DFT results

* HfTiS4 (I41/amd): PBEsol average volume per atom 21.6 Å³ per atom
* B2NP (Pmm2, orthorhombic), pressurized to 1 GPa: GFN1-xTB (tight binding) (remark: doubtful) average volume per atom 11.3 Å³ per atom
* CsCu2Cl3 (Cmcm): r2SCAN average volume per atom 26.3 Å³ per atom; vs observed: volume = 26.35 Å³/atom (diffraction)
* KScPb2O6 (Amm2, orthorhombic): r2SCAN average volume per atom 15.3 Å³ per atom
* Mg6Zn2CN (P4/mmm, tetragonal), +1.6% (100) biaxial strain: PET-OMat-S (machine-learned potential) average volume per atom 16.8 Å³ per atom
* niobium pentachloride (NbCl5) (I4/m, tetragonal): r²SCAN+D3(BJ) average volume per atom 26.2 Å³ per atom; vs observed: NbCl5 (C2/m): volume = 26.88 Å³/atom (diffraction)
* TaNbSb2 (Cm): WC average volume per atom 21.1 Å³ per atom
* AuAlCl4 (R-3m, rhombohedral): PBE+D3(BJ) average volume per atom 21.3 Å³ per atom
* LuGaSn (Imma, orthorhombic): revPBE average volume per atom 24.2 Å³ per atom
* ordered Ta0.5Nb0.5Ga3 (P4/mmm, tetragonal): PBEsol average volume per atom 15.5 Å³ per atom
* Hf2ZrTi3N6 (Cm, monoclinic), -1% (001) biaxial strain: PBEsol average volume per atom 10.4 Å³ per atom
* ilmenite magnesium titanate: PET-MAD-S 1.6+D3(BJ) (machine-learned potential) average volume per atom 10.1 Å³ per atom; vs observed: volume = 10.25 Å³/atom (diffraction)
* ordered Hg0.5Zn0.5Se0.5Te0.5 (R3m, rhombohedral): PBEsol average volume per atom 28.4 Å³ per atom
* 4H-silicon carbide, initial space group P63mc: non-SCC DFTB (tight binding) average volume per atom 10.5 Å³ per atom; vs observed: SiC (R3m): volume = 10.35 Å³/atom (diffraction)
* CoNi2Cu (P-6m2, hexagonal): PBE average volume per atom 11.1 Å³ per atom
* ThCr2Si2-type SrPd2Sb2 (I4/mmm, tetragonal), -0.75% (001) biaxial strain: PBEsol average volume per atom 23.0 Å³ per atom
* macedonite (lead titanate), uniaxially strained by -1% along [001]: PBEsol average volume per atom 12.6 Å³ per atom; vs observed: unstrained PbTiO3 (P4mm): volume = 12.68 Å³/atom (298 K, diffraction)
* aluminum tantalate (AlTaO4) (I-4m2, tetragonal), -2% (001) biaxial strain: PBE average volume per atom 11.6 Å³ per atom; vs observed: unstrained AlTaO4 (C2/m): volume = 11.73 Å³/atom (diffraction)
* MoPdGe (P-62m, hexagonal): PET-OMat-S (machine-learned potential) average volume per atom 15.4 Å³ per atom
* RuSn2 (I4/mcm, tetragonal): SCAN average volume per atom 19.2 Å³ per atom; vs observed: volume = 19.37 Å³/atom (diffraction)
* NiZnInSb (P3m1): PBEsol average volume per atom 19.2 Å³ per atom
* HfZr3C3N (R3m, rhombohedral): r2SCAN average volume per atom 12.7 Å³ per atom
* BaTeF6 (Fdd2, orthorhombic): PBEsol average volume per atom 15.8 Å³ per atom; vs observed: volume = 16.11 Å³/atom (diffraction)
* AlBN2 (P-62m), at 1 GPa: LDA average volume per atom 10.4 Å³ per atom